DFT results

| Formula | Symmetry | Method | Average volume per atom [Å³ per atom] | experimental value |
|---|---|---|---|---|
| BaSi2S5 | Fd-3m | r²SCAN | 25 | - |
| Cu2Ac3BaN4 | Amm2 | r²SCAN | 20 | - |
| copper monotelluride | F-43m | r²SCAN | 25 | CuTe (Pmmn): volume 22.45 Å³/atom (diffraction) |
| silver nitrate | Pbca | r²SCAN+rVV10 | 12 | volume 12.97 Å³/atom (diffraction) |
| rock-salt MgS | Fm-3m | r²SCAN+rVV10 | 17 | volume 17.61 Å³/atom (diffraction) |
| CrAlFeO4 | P4122 | r²SCAN | 10 | - |
| copper(I) vanadate | I-42m | r²SCAN+rVV10 | 11 | - |
| WPt3Ta3Se6S8 | P-3 | r²SCAN | 21 | - |
| Cu5AuGe5BO18 | P1 | r²SCAN+U | 16 | - |
| In13Cd2Pt8LiCs | P4/nmm | r²SCAN+rVV10 | 22 | - |
| Cu2BaO4 | I41/a | HSE | 13 | - |
| CoSmGe2 | Cmcm | r²SCAN | 18 | - |
| AlInSb2 | Pna21 | r²SCAN+rVV10 | 32 | - |
| WZnN2 | P63mc | r²SCAN | 11 | - |
| NaNb9C6S6 | P-31m | r²SCAN | 16 | - |
| Cd2TeS | Pmc21 | r²SCAN | 30 | - |
| Pt5Y10Sb | P4/nbm | r²SCAN | 25 | - |
| Ga4Cd6Cu3LiS14 | C2 | r²SCAN | 22 | - |
| Nb2MoO6(SO4)2 | R-3 | r²SCAN+rVV10 | 13 | - |
| TiSc3As4 | Cmmm | r²SCAN | 20 | - |
| AlCaSrLiSbSe2 | R-3m | r²SCAN | 27 | - |
| TbZrB4 | P6/mmm | r²SCAN+rVV10 | 11 | - |
| SnKP | R3m | HSE06+D3 | 28 | - |
| HgMgGe2P4 | I-4 | r²SCAN+rVV10 | 22 | - |